DFT results

Cadmium replacing bismuth (site 2 of 2) in GeBi₄Te₇ in P3̄m1, trigonal (1 of 12 replaced) was studied in r2SCAN+rVV10, where its lattice parameter along the a axis equals 4.342 angstrom, its c-axis lattice parameter equals 24.07 angstrom, its average distance from the dopant site to its 6 nearest neighbors equals 3.065 angstrom and its change in average atomic volume equals -1.638 %. Bismuth replacing lead (site 2 of 4) in Sn₃Pb₄S₇ in R3m, rhombohedral (6.25% Bi substitution) was studied in PBEsol, where its lattice parameter along the a axis equals 4.111 angstrom, its c-axis lattice parameter equals 71.17 angstrom, its average distance from the dopant site to its 6 nearest neighbors equals 2.853 angstrom and its change in average atomic volume equals 0.063 %. TiHf₂Si₂ in P4/mbm, tetragonal was studied in r2SCAN, where its lattice parameter along the a axis equals 6.800 angstrom, its c-axis lattice parameter equals 3.700 angstrom, its mass per unit volume equals 8.948 g/cc, its mean NN distance equals 2.574 angstrom and its min. internuclear distance equals 2.424 angstrom. Within r2SCAN, silicon replacing antimony in SnSb₃ in R3̄m, rhombohedral (1 of 24 replaced) is found to have a lattice parameter along the a axis of 8.586 angstrom, a c-axis lattice parameter of 11.40 angstrom, an average distance from the dopant site to its 6 nearest neighbors of 2.990 angstrom and a change in average atomic volume of -2.175 %. Within rVV10, Bi₂SrO₄ in C2/m, monoclinic is found to have a lattice parameter along the a axis of 19.34 angstrom, a lattice constant b of 4.398 angstrom, a c-axis lattice parameter of 6.104 angstrom and a ∠(a, c) of the conventional cell of 94.07 degrees. Experiment gives it a = 19.301, b = 4.356, c = 6.105 Å (X-ray powder diffraction, on the paper's own axes). Within r2SCAN, aluminum replacing zinc in Zn₂Pd₈P in P4/mmm, tetragonal (1 of 8 replaced) is found to have a lattice parameter along the a axis of 3.880 angstrom, a c-axis lattice parameter of 10.71 angstrom, an average distance from the dopant site to its 12 nearest neighbors of 2.746 angstrom and a change in average atomic volume of -0.019 %. Within PBEsol, Os substituting for Fe (site 2 of 3) in Fe6GaSi in P4/mmm (8.33% Os) is found to have a lattice parameter along the a axis of 3.971 angstrom, a c-axis lattice parameter of 5.658 angstrom, an average distance from the dopant site to its 8 nearest neighbors of 2.499 angstrom and a change in average atomic volume of 1.695 %. Within HSE06, rock-salt InN in Fm-3m is found to have a lattice parameter along the a axis of 4.642 angstrom, a mass per unit volume of 8.555 g/cc, a mean NN distance of 2.321 angstrom and an average nearest-neighbor distance around In (CN = 6) of 2.321 angstrom. Experimentally, InN (wurtzite, P63mc) has a density of 6810 kg/m³ (300 K). Within r2SCAN, PtScMg in Pnma, orthorhombic is found to have a lattice parameter along the a axis of 6.670 angstrom, a lattice constant b of 4.115 angstrom and a c-axis lattice parameter of 8.285 angstrom. Within r2SCAN, germanium replacing silicon in Zr₅Si₃N in P6₃/mcm, hexagonal (1 of 12 replaced) is found to have a lattice parameter along the a axis of 7.930 angstrom, a c-axis lattice parameter of 5.613 angstrom, an average distance from the dopant site to its 13 nearest neighbors of 3.029 angstrom and a change in average atomic volume of 0.231 %. Zinc replacing hafnium in rock-salt HfC in Fm3̄m, cubic (1 of 16 replaced) was studied in PBEsol, where its lattice parameter along the a axis equals 4.603 angstrom, its average distance from the dopant site to its 6 nearest neighbors equals 2.350 angstrom and its change in average atomic volume equals -0.284 %. Chlorine replacing selenium (site 1 of 4) in Sn₃ZrSe₈ in P1̄, triclinic (1 of 16 replaced) was studied in r2SCAN+rVV10, where its lattice parameter along the a axis equals 3.824 angstrom, its lattice constant b equals 6.670 angstrom, its c-axis lattice parameter equals 13.05 angstrom, its average distance from the dopant site to its 3 nearest neighbors equals 2.800 angstrom and its change in average atomic volume equals 0.728 %. Within r2SCAN, Ga₃RuY in Pm3̄m, cubic is found to have a lattice parameter along the a axis of 6.389 angstrom. Within r2SCAN, Zn₄CdMgS₆ in R3m, rhombohedral is found to have a lattice parameter along the a axis of 3.890 angstrom and a c-axis lattice parameter of 57.65 angstrom. Within r2SCAN, gold replacing rhodium in Rh₂CaP₂ in I4/mmm, tetragonal (1 of 10 replaced) is found to have a lattice parameter along the a axis of 4.038 angstrom, a c-axis lattice parameter of 9.713 angstrom, an average distance from the dopant site to its 4 nearest neighbors of 2.544 angstrom and a change in average atomic volume of 1.626 %. Within r2SCAN, CsAgO in I4/mmm is found to have a lattice parameter along the a axis of 10.25 angstrom and a c-axis lattice parameter of 6.196 angstrom. Measurements on it find a = 10.243, c = 6.168 Å (diffraction). Al₇NAs₆ in R3, rhombohedral was studied in r2SCAN, where its lattice parameter along the a axis equals 10.22 angstrom and its c-axis lattice parameter equals 9.495 angstrom. Within r2SCAN, tin replacing phosphorus in Ag₂SrLi₂P₂ in R3̄m, rhombohedral (1 of 8 replaced) is found to have a lattice parameter along the a axis of 4.396 angstrom, a c-axis lattice parameter of 23.97 angstrom, an average distance from the dopant site to its 10 nearest neighbors of 2.946 angstrom and a change in average atomic volume of 3.186 %. Within r2SCAN, AuIrRu₂Mg₄ in C2/m, monoclinic is found to have a lattice parameter along the a axis of 7.658 angstrom, a lattice constant b of 4.421 angstrom, a c-axis lattice parameter of 7.656 angstrom, a mass per unit volume of 9.364 g/cc, a mean NN distance of 2.664 angstrom and an average nearest-neighbor distance around Ru (CN = 8) of 2.709 angstrom. SnPb₆S₇ in R3̄, rhombohedral was studied in HSE06, where its lattice parameter along the a axis equals 11.13 angstrom and its c-axis lattice parameter equals 10.30 angstrom. Cesium replacing potassium in KCNSe in P2₁/c, monoclinic (1 of 8 replaced) was studied in HSE06, where its lattice parameter along the a axis equals 4.691 angstrom, its lattice constant b equals 7.881 angstrom, its c-axis lattice parameter equals 12.16 angstrom, its average distance from the dopant site to its 3 nearest neighbors equals 3.258 angstrom and its change in average atomic volume equals 2.558 %. Within PBEsol, WHfS₄ in P2₁, monoclinic is found to have a lattice parameter along the a axis of 5.706 angstrom, a lattice constant b of 6.242 angstrom, a c-axis lattice parameter of 5.880 angstrom, a mass per unit volume of 7.860 g/cc, a mean NN distance of 2.445 angstrom and a ∠(a, c) of the conventional cell of 98.18 degrees. Oxygen replacing nitrogen (site 3 of 8) in TaZr₄Hf₃N₈ in P3m1, trigonal (12.5% O substitution) was studied in r2SCAN, where its lattice parameter along the a axis equals 3.127 angstrom, its c-axis lattice parameter equals 22.06 angstrom, its average distance from the dopant site to its 6 nearest neighbors equals 2.316 angstrom and its change in average atomic volume equals 0.207 %. Sb substituting for P in H6PNO4 in I-42d (1 in 4) was studied in r2SCAN, where its lattice parameter along the a axis equals 7.448 angstrom, its c-axis lattice parameter equals 7.818 angstrom, its average distance from the dopant site to its 4 nearest neighbors equals 1.879 angstrom and its change in average atomic volume equals 5.604 %.